First-principles data

Compound & Space group & Case & Method & Calculated energy band gap [eV] & measured \\
\hline
ordered Mg0.25Zn0.75O & Pm-3m, no. 221 & - & r²SCAN+rVV10 & 1.82 & Mg0.25Zn0.75O (alloy, P63mc): band gap 3.83 eV (film, optical absorption) \\
In2SeS & R3m & - & HSE06@PBE & 1.11 & - \\
tetragonal PtS & - & - & GW (G0W0@PBE) & 1.09 & optical gap 0.8 eV (300 K, direct) \\
antifluorite Rb2Se & Fm-3m, no. 225 & at p = 2 GPa & GW (G0W0@PBEsol) & 3.55 & - \\
BGaPSb & P3m1, no. 156 & - & GW (G0W0@PBEsol) & 1.23 & - \\
Al3CuNi & P3m1, no. 156 & - & PBEsol & 0.00 & - \\
ilmenite-type LiNbO3 & R-3 & - & GW (G0W0@PBE) & 5.74 & LiNbO3 (phase not stated): band gap 4.19 eV (6 K, indirect, optical absorption) \\
wurtzite AlP & P63mc, no. 186 & - & PBEsol & 1.83 & AlP (F-43m): band gap 2.45 eV (300 K, indirect) \\
zinc blende AlAs & - & under biaxial strain of -1% in the (111) plane & PBEsol & 1.26 & unstrained AlAs (F-43m): band gap 2.23 eV (4 K) \\
Cd2SeS & P-4m2 & - & HSE06 & 1.80 & - \\
K2Te & Fm-3m & at 1.5 GPa & HSE06@PBE & 3.17 & - \\
CNbZr & R3m, no. 160 & - & r²SCAN+SOC & 0.00 & - \\
Na2Te & Fm-3m & -0.8% uniaxial strain along [110] & HSE06@PBE & 2.83 & - \\
ordered HgSe0.5Te0.5 & P-4m2, no. 115 & - & PBEsol & 0.00 & - \\
LiZnP & F-43m & - & WC & 1.16 & band gap 2.04 eV (half-Heusler) \\
quartz (O2Si) & P3121, no. 152 & under biaxial strain of +1% in the (0001) plane & GW (G0W0@PBEsol) & 8.79 & unstrained O2Si (hexagonal, P3121): band gap 8.9 eV (direct) \\
3C-CSi & - & - & GW (G0W0@PBE) & 2.22 & band gap 2.4 eV (3C, 300 K) \\
hexagonal Na3P & P63/mmc, no. 194 & under biaxial strain of -2% in the (0001) plane & PBEsol+D3(BJ) & 0.68 & - \\
layered alpha-AlLiO2 & - & - & GW (G0W0@PBE) & 9.25 & - \\
AlGa2P3 & I-4m2, no. 119 & cell parameters taken from In2AlP3 & HSE06 & 1.85 & - \\
Al3PAs2 & P3m1 & - & HSE06+D3(BJ) & 2.07 & - \\
CaF2 & Fm-3m & - & PBE & 7.42 & band gap 12.0 eV (approximate value) \\
CdZnS2 & R3m & - & PBEsol & 1.25 & - \\
BeS2Zn & P3m1, no. 156 & ε_biax = +3% in the (0001) plane, all other strains zero & GW (G0W0@PBE) & 4.46 & - \\